{"formula": "InBF4", "sg": "Pbcn", "xc": "r²SCAN+rVV10", "volume [Å³ per atom]": 15.2, "observed": "InBF4 (Pnma): volume 16.09 Å³/atom (diffraction)"}